Simulation summary

r2SCAN predicts that CoNi (P2/m) (remark: doubtful: it includes the strain energy of another functional's geometry) has a formation energy of 0.00 eV/atom.
PBEsol predicts that orthorhombic Sr2InSbS6 (Pmm2, no. 25) has a density of 3.880 g/cm³, a mean distance to the nearest neighbour of 2.554 Å, a lattice constant a of 4.666 Å, a lattice constant b of 8.587 Å, a lattice constant c of 6.452 Å and a mean distance from the Sb site to its 5 nearest neighbours of 2.443 Å.
Measurements on HgCl2 (Pnma) find a volume of 27.37 Å³/atom (diffraction). MACE-MPA-0 (machine-learned potential) predicts that tetragonal mercury(II) chloride (I-42d, no. 122) has a volume of 36.1 Å³/atom.
r2SCAN+rVV10 gives a two-dimensional structure of molybdenum diselenide a calculated band gap of 1.69 eV.
HSEsol gives hexagonal Y2OTe2 (P-6m2, no. 187) a calculated band gap of 1.14 eV.
rSCAN gives CuAu-ordered InGaSb2 a lowest optical phonon at the zone centre (negative if imaginary) of 51.82 cm⁻¹.
r2SCAN predicts that monoclinic CdSnSi2O6 (C2/c, no. 15) (under biaxial strain of -2.4% in the (001) plane) has a hole mass (harmonic mean over directions) of 1.332 m_e, an energy relative to the unstrained cell of 9.361 meV/atom and a mean in-plane stress, positive in tension of -4.772 GPa.
PBEsol predicts that orthorhombic TaTiGe2 (Immm, no. 71) has a density of 9.727 g/cm³, a mean distance to the nearest neighbour of 2.596 Å, a lattice constant a of 3.605 Å, a lattice constant b of 4.686 Å, a lattice constant c of 7.560 Å and a mean distance from the Ta site to its 12 nearest neighbours of 2.861 Å.
HSE06@PBE predicts that hexagonal dipotassium diselenide (P-62m, no. 189) has a calculated band gap of 1.62 eV.
PBE gives orthorhombic Pb3Sn3STe5 (Pmmm, no. 47) (uniaxial strain ∥ [001]: +1.5%) a volume of 33.1 Å³/atom.
revTPSS predicts that Co6TaGeSi (P-6) (no spin) (remark: doubtful: it includes the strain energy of another functional's geometry) has an energy relative to the ferromagnetic start of 17.60 meV per Co atom.
Stillinger-Weber (force field) gives orthorhombic Cd2Zn2Se3Te (Pmm2, no. 25) (under +2.4% shear between [001] and [010]) a lowest optical phonon at the zone centre (negative if imaginary) of 65.02 cm⁻¹.
rigid-ion Morse (force field) predicts that tetragonal Ba2TiSnO6 (P4/mmm, no. 123) (pressure: 4 GPa) has a volume of 13.1 Å³/atom.
LDA gives trigonal Sn2GeSeTe2 (P-3m1, no. 164) (under biaxial strain of -0.5% in the (10-10) plane) a volume of 27.4 Å³/atom.
rev-vdW-DF2 gives tetragonal CuSnO2 (P4mm, no. 99) a mean Fermi velocity of 3.448 10⁵ m/s.
PBE predicts that GeSc2Se2Te2 (I-4m2) has a formation energy of -0.95 eV/atom.
RPBE gives tetragonal VFePt3Ni3 (P-4m2, no. 115) a magnetic moment of 0.73 μB/atom.
GW (G0W0 from PBEsol) predicts that rhombohedral lanthanum oxyfluoride has a calculated smallest direct gap of 6.877 eV.
PBEsol gives trigonal Fe2Ni (P-3m1, no. 164) a lattice constant a of 2.484 Å, a lattice constant c of 6.180 Å, a density of 8.567 g/cm³ and a mean distance to the nearest neighbour of 2.482 Å.
rev-vdW-DF2 gives BaAl2ZrO6 (R32) an electron effective mass of 0.88 m_e.
rVV10 gives rhombohedral SnPbSeTe (R3m, no. 160) a volume of 32.1 Å³/atom.
SevenNet-l3i5 (machine-learned potential) predicts that rhombohedral BTO (uniaxial strain ∥ [1-100]: -1.2%) has an energy relative to the unstrained cell of 0.411 meV/atom and a uniaxial stress, positive in tension of -1.027 GPa.
LDA predicts that CoAgCu2 (Pmm2) (-1.6% uniaxial strain along [001]) has a magnetic moment of 0.35 μB/atom.
PBE gives orthorhombic SnGe (Fmmm, no. 69) a density of states within about 0.2 eV of the Fermi level of 0.401 states/eV per atom and a mean Fermi velocity of 8.829 10⁵ m/s.